Simulation summary

* Be4NiSi in F-43m, Ge substituting for Be, 1 in 16: DFT-PBEsol a 6.063 angstrom, mean dopant-site bond length (CN = 6) 2.204 angstrom, change in average atomic volume 6.695 %
* rhombohedral indium aluminum oxide (InAlO3) in R3m: DFT-PBE modulus of rigidity (Hill average) 85.78 GPa, Hill Young's modulus E_H 222.4 GPa, elastic stiffness coefficient c11 285.3 GPa, elastic stiffness coefficient c12 141.4 GPa, elastic stiffness coefficient c13 120.7 GPa
* alpha-SeSn in Pnma, 2D form, N = 2 layers: HSE06@PBE calculated smallest direct gap 1.440 eV [measured: bulk SeSn (orthorhombic, Pnma): smallest direct gap = 1.2 eV (300 K)]
* trigonal Ge2Si3Sn in P3m1, V(Sn) (q = 0), (0001) biaxial strain ε = +1% (indexed on the ordered crystal's axes), 24 atoms per cell, elemental reference states: DFT-PBEsol E_f 1.85 eV
* ε-Cu3Sn(100) surface in Pmmn, d_slab = 6.4 Å: PBEsol+D3(BJ) calculated bandgap energy 0.00 eV [measured: bulk Cu3Sn (Cmcm): band gap = 0 eV (metallic, no gap)]
* cubic AsGa(110) surface, d_slab = 4.1 Å: DFT-PBE nearest-neighbor distance averaged over all atoms 2.429 angstrom, geometric slab thickness excluding atomic radii 2.532 angstrom, shortest interatomic distance 2.429 angstrom
* triclinic AlInO2S in P1: WC (remark: doubtful: it includes the strain energy of another functional's geometry) mixing enthalpy with respect to R32 InAlO3 and R32 InAlS3 82.86 meV/atom
* orthorhombic Ge3NiPd2TaTi2 in Amm2: DFT-PBEsol DOS within ~0.4 eV of E_F 0.609 states/eV per atom, mixing enthalpy with respect to Amm2 Ti2TaPd3Ge3 and Amm2 Ti2TaNi3Ge3 2.199 meV/atom
* monoclinic O6Si2Sn in C2: DFT-r2SCAN calculated bandgap energy 3.82 eV
* hcp Cu(0001) surface, d_slab = 6.3 Å: PW91 (remark: doubtful) DOS within ~0.2 eV of E_F 0.300 states/eV per atom
* Al2AsSb in R3m, (11-20) surface, 18.7 Å film: DFT-PBEsol (remark: doubtful: it includes the strain energy of another functional's geometry) surface energy γ 0.63 J/m2
* trigonal hafnium tantalum carbide (HfTa2C3) in P-3m1, W(Hf), substitution level 1/4: optB88-vdW (remark: doubtful: it includes the strain energy of another functional's geometry) energy of substitution 2.65 eV
* Ge5C in P-1, neutral Ge vacancy (site 4 of 5), 24-atom cell: GFN1-xTB (tight binding) DOS within ~0.4 eV of E_F 0.287 states/eV per atom
* monoclinic magnesium tin oxide (MgSn5O6) in Cm, 2D form, layer number N = 1: MACE-MPA-0 (machine-learned potential) (remark: doubtful: it includes the strain energy of another functional's geometry) ΔH_f -1.52 eV per atom
* HfZrTi2O8 in Imm2: MACE-MPA-0 (machine-learned potential) volume per atom 11.8 Å^3/atom
* intermetallic AuGaAl, (110) surface slab, thickness ≈ 11 Å, Mg substituted for the outermost Al: WC DOS within ~0.2 eV of E_F 0.383 states/eV per atom
* monoclinic CGeSi6(010) surface in Cm, d_slab = 9.3 Å: DFT-PBEsol calculated bandgap energy 0.00 eV
* Hf5Zr2N7 in Immm: DFT-PBEsol (remark: doubtful: it includes the strain energy of another functional's geometry) ΔH_f -2.18 eV per atom
* trigonal Al6As2N3P in P31m: PET-OMAD-S (machine-learned potential) B_0 106 GPa
* AuCu3O2 in R-3m: PET-OMat-S (machine-learned potential) (remark: doubtful: it relaxed to a cell whose proportions differ from the given one's by over 8%) volume per atom 14.3 Å^3/atom
* rhombohedral BrClK2O6 in R3m: r2SCAN+D3(BJ)-ATM ΔH_f -0.79 eV per atom
* In, (001) surface slab, thickness ≈ 14 Å, Sn substituted for the outermost In: DFT-PBE work function φ 4.04 eV
* orthorhombic copper aluminum oxide (CuAl5O8) in Pmna: PBE+U CBM effective mass 0.37 m₀
* monoclinic Mg4Se3Te in Cm: DFT (LDA) calculated bandgap energy 1.89 eV